DFT results

GGA-PBEsol run on tetragonal MgZn3Te4 in I-42m, +0.8% uniaxial strain parallel to [110] finished: volume per atom = 29.4 Å³ per atom
PET-OMat-S (machine-learned potential) run on rhombohedral Mg2CdZnO4 in R3m, under 4.5 GPa pressure finished: volume per atom = 10.5 Å³ per atom
MACE-MPA-0 (machine-learned potential) run on tetragonal IrCo4 in I4/mmm finished: volume per atom = 11.8 Å³ per atom
EAM (force field) run on trigonal Fe3CoPtNi in P3m1, biaxially strained by -1.5% in the (0001) plane finished: volume per atom = 11.2 Å³ per atom
r²SCAN run on hcp Cd in P63/mmc finished: volume per atom = 21.9 Å³ per atom [experiment: volume = 21.59 Å³/atom (diffraction)]
GGA-PBE run on tetragonal CrFeZnGa in P4mm finished: volume per atom = 13.5 Å³ per atom
rigid-ion Morse (force field) run on GdScO3 in Pnma, +1.5% uniaxial strain along [100] finished: volume per atom = 12.8 Å³ per atom [experiment: unstrained GdScO3 (Pnma): volume = 12.47 Å³/atom (diffraction)]
GGA-PBEsol run on trigonal CaCrMoO6 in P312 finished: volume per atom = 12.2 Å³ per atom